GFN1-xTB (tight binding) gives Ag a bulk modulus of 112 GPa. Measurements on Ag (Fm-3m) find a bulk modulus of 101 GPa.
PET-OMat-S (machine-learned potential) predicts that CaF2-type CoSi$_2$ (biaxial ε$_∥$ = +1%, (001) plane) (remark: without LO-TO splitting) has a highest zone-center phonon frequency of 334 cm-1.
PBE+D3(BJ) predicts that PbFCl-type BrFSr (uniaxially strained by -1% along [110]) has a mean electron effective mass of 0.33 m_e.
DFT-PBE gives CGeRb$_4$S$_2$Si$_2$ (space group Cm, monoclinic) (uniaxially strained by +0.8% along [100]) a mean electron effective mass of 0.25 m_e.
PBE+U gives Li$_6$Mn$_5$O$_{12}$ (space group C2, monoclinic) a formation energy of -2.1 eV/atom.
rSCAN predicts that NbO$_6$Sr$_2$Ti (space group P4/mmm, tetragonal) has a density of states within about 0.2 eV of the Fermi level of 0.204 states/eV per atom.
DFT-PBE predicts that LiScFe2O4 (space group P4/mmm) (at 2 GPa) has a net magnetic moment of 0.7 μB/atom.
DFT-PBEsol gives rhombohedral Sb (space group R$\bar{3}$m, rhombohedral) a volume of 30 Å³/atom. Measurements on it find a volume of 30.21 Å³/atom (299 K, diffraction).
DFT-PBE gives D03 Ni$_3$Sn a density of states within about 0.2 eV of the Fermi level of 0.724 states/eV per atom and a mean Fermi velocity of 4.581 10⁵ m/s.
DFT-PBEsol gives O$_5$PbW (space group Amm2, orthorhombic) (remark: doubtful) a hole mass (harmonic mean over directions) of 1.687 m_e.
DFT (r2SCAN) gives Cu$_6$STe$_5$ (space group Pmm2, orthorhombic) (biaxial ε$_∥$ = +1%, (001) plane) a density of states within about 0.4 eV of the Fermi level of 0.486 states/eV per atom.
DFT (r2SCAN) gives orthorhombic PRuZr (uniaxially strained by +1% along [001]) a lattice constant a of 6.437 Å, a lattice constant b of 3.865 Å, a lattice constant c of 7.389 Å, a density of 8.067 g/cm³, a mean distance to the nearest neighbour of 2.516 Å and a shortest distance from P to its first shell of neighbours of 2.400 Å. In experiments on PRuZr (Pnma), a = 6.401, b = 3.868, c = 7.32 Å (on the paper's own axes).
DFT (r2SCAN) gives a 2D form of MoSSe an ionization energy of 5.8 eV.
DFT-PBE gives hexagonal BaTiO3 (space group P63/mmc) (+1% uniaxial strain along [1-100]) a lowest optical phonon at the zone centre (negative if imaginary) of -172.8 cm⁻¹.
DFT-PBEsol predicts that Mg$_3$O$_5$Zn$_2$ (space group I4/mmm, tetragonal) (remark: without LO-TO splitting) has a highest zone-center phonon frequency of 608 cm-1.
DFT-PBEsol gives AlB2-type B$_2$Hf a volume of 10 Å³/atom. Experimentally, it has a volume of 9.90 Å³/atom (diffraction).
PET-OMat-S (machine-learned potential) gives Co$_7$Fe$_3$ (space group P3m1, trigonal) an elastic constant C44 of 64.78 GPa.
rev-vdW-DF2 gives Pb2Bi2Se5 (space group P-3m1) a lattice constant a of 4.249 Å, a lattice constant c of 16.76 Å, a density of 7.775 g/cm³ and a mean distance to the nearest neighbour of 2.984 Å. In experiments on it, a = 4.22, c = 16.42 Å (Pb2Bi2Se5 type).
DFT-PBE gives Co2Si (space group Fm-3m) (spins alternating (110) planes) a net magnetic moment of 0.0 μB/atom.
DFT-PBE predicts that BaNiP (space group P2$_1$3, cubic) has a lattice constant a of 6.359 Å.
PBE+D3(BJ) gives 2H-Se$_2$W (under 0.5 GPa) a lowest optical phonon at the zone centre (negative if imaginary) of 27.89 cm⁻¹ and a mean electronic relative permittivity of 13.22.
GFN1-xTB (tight binding) gives GeSi$_5$Sn$_2$ (space group Cmm2, orthorhombic) (remark: without LO-TO splitting) a highest zone-center phonon frequency of 467 cm-1.
PBE+D3(BJ) predicts that GeO$_8$Si$_3$ (space group C2, monoclinic) has a theoretical band gap of 4.9 eV.
PBE+D3(BJ) gives MoSe$_3$TeW (space group P3m1, trigonal) (uniaxially strained by -0.75% along [1$\bar{1}$00]) (remark: without LO-TO splitting) a highest zone-center phonon frequency of 344 cm-1.
GW (G₀W₀@PBEsol) predicts that W3MoS8 (space group P-6m2) (-4.5% biaxial strain in the (0001) plane) has a theoretical band gap of 1.4 eV. When Mo0.25W0.75S2 (alloy, P63/mmc) is measured, the band gap is 2.27 eV (1 layer, 300 K, scanning tunnelling spectroscopy).
DFT (LDA) gives Na2H2OSe (space group Pm) (at 12 GPa) (remark: doubtful) a mean electron effective mass of 0.30 m_e.
DFT-PBEsol predicts that Ag$_2$S (space group Cmcm, orthorhombic) (biaxial ε$_∥$ = +1.2%, (100) plane) has a longest distance from Ag to its first shell of neighbours of 2.630 Å and a strain normal to the (100) plane of -0.871 %.
DFT (r2SCAN) predicts that NNb (space group Fm$\bar{3}$m, cubic) has an elastic constant C44 of 68.12 GPa, a Poisson's ratio (Hill average) of 0.337, a longitudinal speed of sound in a polycrystal of 7.703 km/s, a transverse speed of sound in a polycrystal of 3.824 km/s and an elastic Debye temperature of 574.4 K. Experiment gives NNb (Fm-3m) a C44 of 117 GPa (295 K, neutron scattering), a Poisson's ratio of 0.26 (sound velocity) and a Debye temperature of 363 K (calorimetric, heat capacity). Experiment gives NNb (hexagonal epsilon-NNb, P63/mmc) a longitudinal speed of sound of 8.77 km/s (ceramic, 300 K, ultrasonic interferometry) and a transverse speed of sound of 4.91 km/s (ceramic, 300 K, ultrasonic interferometry).
DFT-PBE gives As$_2$MgRe (space group R3m, rhombohedral) a formation energy of 0.3 eV/atom.
HSE06@PBE gives α-N$_4$Si$_3$ (space group P31c, trigonal) (biaxial ε$_∥$ = -1.2%, (0001) plane) a theoretical smallest direct gap of 6.435 eV. In experiments on unstrained N4Si3 (P31c), the optical gap is 5.6 eV (powder, diffuse reflectance edge).
DFT-PBE predicts that Ge2Si (space group P3m1) has a theoretical smallest direct gap of 0.558 eV.
DFT-PBE gives HgS$_2$Zn (space group P3m1, trigonal) (uniaxially strained by +1.6% along [0001]) a volume of 24 Å³/atom.